DFT results

Compound  Space group  Case  experimental value  Theory  Remark  Result
Cu2Sb-type Mn2Sb  -  -  ordered moment = 2.1 μB (Cu2Sb type, for Mn, Mn1 site, antiparallel to Mn2)  RPBE  -  spin moment of Mn 3.64 μB
A15 V3Ir  -  -  Debye temperature = 445 K (calorimetric, specific heat)  OFR2  -  longitudinal speed of sound 6.38 km/s; transverse speed of sound 3.52 km/s; Debye temperature 491 K
holmium orthoferrite (HoFeO3)  -  -  size of the birefringence = 0.042 (orthorhombic perovskite, at 633 nm)  revPBE+D3  of the electrons alone, at long wavelengths  refractive index 3.36; birefringence 0.215
rock-salt YbS  -  -  zone-centre TO phonon = 199 cm⁻¹ (IR)  revPBE  without LO-TO splitting  highest zone-center phonon frequency 200 cm-1
rhombohedral CrBr3  -  -  a = 6.302 Å (rhombohedral BiI3-type)  BLYP  it relaxed far from the starting structure  lattice constant a 6.604 Å; lattice constant c 33.971 Å
monoclinic NiP2  C2/c  -  volume = 14.50 Å³/atom (diffraction)  DFT (PBEsol)  -  volume 14.2 Å³/atom
Heusler Ni2HfAl  -  -  formation enthalpy = -232.8 kJ/mol, or -0.6032 eV/atom (high-temperature direct synthesis calorimetry)  r²SCAN0  -  formation energy -0.57 eV/atom
ZnSeO3  Pbca, No. 61  -  ZnSeO3 (phase not stated): formation enthalpy = -155.9 kcal/mol (298 K)  hybrid DFT (HSE06)  -  formation energy -1.12 eV/atom
intermetallic Ti2Ga  P63/mmc, No. 194  -  volume = 16.15 Å³/atom (diffraction)  OFR2  -  volume 15.7 Å³/atom
intermetallic Ce3Pd3Bi4  I-43d, No. 220  -  -  hybrid DFT (HSE06)  -  computed band gap 0.00 eV
vulcanite CuTe  Pmmn, No. 59  -  volume = 22.45 Å³/atom (diffraction)  B3LYP  it relaxed far from the starting structure  volume 37.0 Å³/atom
holmium manganese oxide (HoMnO3)  P63cm, No. 185  -  -  optB88-vdW  4f moments left out  net magnetic moment 0.27 μB/atom
perovskite KZnF3  Pm-3m  -  volume = 13.29 Å³/atom (diffraction)  DFT (PBE)  -  volume 14.1 Å³/atom
spinel LiTi2O4  Fd-3m, No. 227  -  Debye temperature = 685 K (spinel, 10 K, calorimetric, specific heat T^3 term)  optB88-vdW  -  longitudinal speed of sound 7.82 km/s; transverse speed of sound 4.30 km/s; Debye temperature 647 K
ThOTe  P4/nmm, No. 129  -  volume = 21.27 Å³/atom (100 K, diffraction)  optB86b-vdW  -  volume 21.6 Å³/atom
CsCl-type ZrIr  -  -  -  MS2  -  net magnetic moment 0.00 μB/atom
palmierite-type Sr3(PO4)2  -  -  a = 5.388, c = 19.786 Å (palmierite)  MS2  -  lattice constant a 5.380 Å; lattice constant c 19.832 Å
NdFeO3  Pnma  on the r2SCAN+U structure  optical gap = 2.06 eV (orthorhombic)  r²SCANh  4f levels left out  computed least direct gap 3.10 eV
Sc3CrO6  R-3  -  -  DFT (PBE)  without LO-TO splitting  highest zone-center phonon frequency 660 cm-1
potassium iron oxide (KFeO2)  Pbca, No. 61  -  formation enthalpy = -691 kJ/mol (298 K, thermochemical tables)  hybrid DFT (HSE06)  -  formation energy -1.78 eV/atom
HT-LiCoO2  -  -  -  DFT (PBEsol)  -  highest phonon at Γ with LO-TO splitting 624 cm⁻¹
AlB2-type ZrB2  P6/mmm, No. 191  -  shear modulus = 225 GPa (ceramic), Young's modulus = 489 GPa, Poisson's ratio = 0.11 (polycrystal), C11 = 568 GPa (hexagonal), C12 = 57 GPa (hexagonal), C13 = 120.5 GPa (single crystal, 300 K)  r²SCAN0  -  isotropic shear modulus 261 GPa; isotropic Young's modulus 583 GPa; isotropic Poisson's ratio 0.119; elastic constant C11 622 GPa; elastic constant C12 50.7 GPa; elastic constant C13 120 GPa
Li2B4O7  I41cd  -  volume = 8.85 Å³/atom (diffraction)  DFT (PBEsol)  -  volume 9.1 Å³/atom
monoclinic CuF2  -  -  -  r²SCANh  -  computed least direct gap 3.48 eV